First-principles data

| Crystal | Space group | Case | Method | Remark | Result | experiment |
|---|---|---|---|---|---|---|
| Ag2Co3Lu | P6/mmm | - | PET-OMat-S (machine-learned potential) | without LO-TO splitting | highest zone-center phonon frequency 262 cm-1 | - |
| K3ClI2 | P-3m1 | +2.4% biaxial strain in the (11-20) plane | DFT (r2SCAN) | - | volume 40.9 Å³/atom | - |
| Cr4Zr9Si | P63/mmc | - | DFT (PBE) | - | formation energy -0.07 eV/atom | - |
| CoI2 | C2/m | - | vdW-DF-C09 | - | net magnetic moment 0.14 μB/atom | - |
| AgCuSn | I4mm | at 4 GPa | DFT (PBE) | - | density of states within about 0.2 eV of the Fermi level 0.277 states/eV per atom; mean Fermi velocity 10.59 10⁵ m/s | - |
| vacancy-ordered double perovskite PtK2Br6 | - | - | rSCAN | - | computed smallest direct gap 1.108 eV | - |
| CuNiHf2 | Amm2 | +1% biaxial (001) strain at constant perpendicular cell length | DFT (PBEsol) | - | mean distance to the nearest neighbour 2.632 Å; shortest distance from Cu to its first shell of neighbours 2.568 Å; longest distance from Cu to its first shell of neighbours 2.737 Å | - |
| TaPd | P4/nmm | - | DFT (PBE) | - | volume 16.7 Å³/atom | - |
| InN | P-6m2 | - | DFT (PBE) | - | formation energy 0.69 eV/atom | InN (wurtzite, P63mc): formation enthalpy = -17.6 kJ/mol (298 K) |
| α-quartz SiO2 | P3221 | +1% biaxial strain parallel to (0001) | PET-OMat-S+D3(BJ) (machine-learned potential) | - | energy relative to the unstrained cell 0.722 meV/atom; mean in-plane stress, positive in tension 0.911 GPa | - |
| CdCu5O6 | Cm | - | DFT (PBEsol) | - | density 6.242 g/cm³; mean distance to the nearest neighbour 1.930 Å; lattice constant a 10.44 Å; lattice constant b 3.824 Å; lattice constant c 7.014 Å; β of the conventional cell 90.10 ° | - |
| GaAlAg2S4 | I-4 | - | PET-MAD-S 1.6 (machine-learned potential) | - | formation energy -0.80 eV/atom | - |
| Sb2Al3P4As | R3m | - | revTPSS | - | computed band gap 0.00 eV | - |
| NbTi | Cmmm | on the lattice of NbMn | DFT (PBEsol) | - | density of states within about 0.2 eV of the Fermi level 1.299 states/eV per atom; mean Fermi velocity 4.430 10⁵ m/s | - |
| TaScCl8 | P2 | -1% biaxial strain parallel to (001) | hybrid DFT (HSE06) | - | computed band gap 3.17 eV | - |
| CuAgS | Pnma | [010] axis strained uniaxially by +1% | WC | - | hole mass (harmonic mean over directions) 0.696 m_e | - |
| HfSnO2S | P4/mmm | pressure: 6 GPa | HSE06@PBE | - | computed smallest direct gap 1.119 eV | - |
| CdI2-type SiS2 | P-3m1 | - | DFT (r2SCAN) | doubtful: it includes the strain energy of another functional's geometry | energy relative to the Ibam structure 133.1 meV/atom | - |
| Ni2PtFe | P2/m | - | EAM (force field) | - | shear modulus (Hill average) 54.66 GPa; Young's modulus (Hill average) 148.9 GPa | - |
| Nb2O5 | P2/m | - | PET-OMat-S (machine-learned potential) | - | volume 14.4 Å³/atom | Nb2O5 (C2/c): volume = 11.91 Å³/atom (diffraction) |
| Sn2Ni2CuAg3 | Pm | -2% biaxial strain parallel to (001) | DFT (PBEsol) | - | computed band gap 0.00 eV | - |
| Li2K2OI2 | I4/mmm | - | HSE06@PBE | - | computed smallest direct gap 4.323 eV | - |
| CdAlGaTe4 | I-4 | - | SevenNet-l3i5 (machine-learned potential) | - | lowest optical phonon at the zone centre (negative if imaginary) 48.00 cm⁻¹ | - |
| In4TeSeS2 | P3m1 | - | DFT (LDA) | without LO-TO splitting | highest zone-center phonon frequency 266 cm-1 | - |
| GeCO4 | C2 | - | DFT (PBE) | - | volume 14.5 Å³/atom | - |
| Ru4GeSi3 | R3 | +4.5% biaxial (11-20) strain at constant perpendicular cell length | DFT (PBE) | - | energy relative to the unstrained cell 68.76 meV/atom; mean in-plane stress, positive in tension 16.13 GPa | - |
| Hf2SSe2Te | - | atomically thin sheet, strained +1.6% along both in-plane axes | DFT (PBE) | doubtful | density of states within about 0.2 eV of the Fermi level 0.070 states/eV per atom | - |
| NbZrSrBaO6 | F-43m | +0.8% biaxial strain parallel to (110) | RPBE | - | density of states within about 0.2 eV of the Fermi level 0.209 states/eV per atom | - |
| NbSTe | - | atomically thin sheet | DFT (PBEsol) | doubtful | mean distance to the nearest neighbour 2.561 Å; height between the outermost atoms 3.349 Å; lattice constant a 3.470 Å; mean distance from the Nb site to its 3 nearest neighbours 2.445 Å | - |
| Pb3Ge2Si | P3m1 | on the lattice of Sn3Ge2Si | DFT (LDA) | - | density of states within about 0.2 eV of the Fermi level 0.058 states/eV per atom | - |
| ZrCaO3 | P3m1 | -2% biaxial strain parallel to (0001) | SevenNet-l3i5+D3(BJ) (machine-learned potential) | - | energy relative to the unstrained cell 10.11 meV/atom; mean in-plane stress, positive in tension -6.578 GPa | - |
| perovskite CrGdO3 | - | - | PBE+U | - | volume 11.7 Å³/atom | volume = 11.13 Å³/atom (diffraction) |